Calculated properties

hexagonal BN (P6̄m2), ε_biax = -2.4% in the (0001) plane by HSE06@PBE -> theoretical direct band gap 6.039 eV; vs observed: BN (hexagonal (layered), P63/mmc): smallest direct gap 6.42 eV (film, 300 K, photocurrent excitation spectroscopy)
HgCdSeTe (Pmm2) by r2SCAN meta-GGA (remark: doubtful: the gap is so narrow that the bands may be crossed or inverted) -> theoretical direct band gap 0.085 eV
monoclinic Ga₈Te₂Se₅S (Pm) by HSE06 hybrid DFT -> theoretical direct band gap 1.369 eV
orthorhombic ordered Zr₀.₇₅Ti₀.₂₅O₂ (Amm2) by r2SCAN meta-GGA -> theoretical direct band gap 3.328 eV
tetragonal ordered Ga₀.₅Al₀.₅As (P4̄m2), in the GaAlP₂ lattice by RPBE -> theoretical direct band gap 1.359 eV
tetragonal ordered Zr₀.₅Ti₀.₅O₂ (I4̄m2), ε_biax = -2% in the (001) plane by r2SCAN meta-GGA -> theoretical direct band gap 3.093 eV; vs observed: unstrained Zr0.5Ti0.5O2 (alloy, Pbcn): band gap 3.65 eV (diffuse reflectance at room temperature)
Pb₄AgO₄Cl, nanosheet, biaxially strained in plane by +1% by HSE06 hybrid DFT -> theoretical direct band gap 3.898 eV
rhombohedral indium gallium oxide (InGaO₃) (R3̄), +2.25% shear, axes [11̄00] and [112̄0] by GGA-PBE -> theoretical direct band gap 1.632 eV; vs observed: unstrained InGaO3 (β-Ga2O3 type, C2/m): band gap 3.3 eV (approximate)
zincblende CdS (F4̄3m), [001] axis strained uniaxially by -3% by B3LYP -> theoretical direct band gap 2.305 eV; vs observed: unstrained CdS (sphalerite, F-43m): band gap 2.4 eV
cubic potassium bromide (KBr) (Fm3̄m), in the KCl lattice by GW (G0W0 from PBE) -> theoretical direct band gap 7.515 eV; vs observed: unstrained KBr (rock-salt, Fm-3m): band gap 7.5 eV (approximate)
tetragonal Ta₂Al₂Pb₃BaO₁₂ (I4mm) by r2SCAN+rVV10 -> theoretical direct band gap 2.054 eV
tetragonal barium aluminum hafnium oxide (BaAl₂HfO₆) (P4/mmm), under 6 GPa pressure by GGA-PBEsol -> theoretical direct band gap 2.466 eV
2H-SnS₂, ε_biax = -0.8% in the (0001) plane by HSE06@PBE -> theoretical direct band gap 2.699 eV; vs observed: unstrained SnS2 (P-3m1): smallest direct gap 2.88 eV (optical measurement)
trigonal MoSeS (P3̄m1) by GFN1-xTB (tight binding) (remark: doubtful: it relaxed to a cell whose proportions differ from the given one's by over 8%) -> theoretical direct band gap 0.602 eV
pyrochlore Bi2Sn2O7 (Fd-3m) by r2SCAN meta-GGA -> theoretical direct band gap 3.485 eV
rhombohedral ordered AlP₀.₅As₀.₅ (R3m), [112̄0] axis strained uniaxially by +0.75% by PBE+D4 -> theoretical direct band gap 2.181 eV
rutile FeF₂ (P4₂/mnm), in the MnF₂ lattice by PBE0 -> theoretical direct band gap 4.589 eV, largest atomic spin magnetic moment 3.740 μ_B; vs observed: unstrained FeF2 (rutile, P42/mnm): ordered moment 3.93 μB (single crystal, for Fe, high-energy nonresonant magnetic x-ray diffraction)
zincblende AlAs, ε_biax = +1.5% in the (001) plane by GGA-PBE -> theoretical direct band gap 1.550 eV; vs observed: unstrained AlAs (F-43m): smallest direct gap 3.0 eV (300 K)
hexagonal PbScPBr₂ (P6̄m2) by LAK -> theoretical direct band gap 1.381 eV
monoclinic ordered MoS₀.₇₅Se₁.₂₅ (Pm), uniaxially strained by +1% along [100], zero transverse strain by HSE06@PBE -> theoretical direct band gap 1.650 eV
LiAgNb2O6 (R3), +1.2% biaxial strain in the (0001) plane by HSE06@PBE -> theoretical direct band gap 4.573 eV
trigonal ZnCdSSe (P3m1), ε_biax = -1.5% in the (112̄0) plane by r2SCAN meta-GGA -> theoretical direct band gap 1.355 eV; vs observed: Cd0.5Zn0.5S0.5Se0.5 (wurtzite, P63mc): band gap 2.45 eV (film, 300 K, optical transmission)
W3MoS5Se3 (Pm), at 6 GPa by rev-vdW-DF2 -> theoretical direct band gap 1.126 eV
marcasite-type RuP2 (Pnnm) by HSE06 hybrid DFT -> theoretical direct band gap 1.788 eV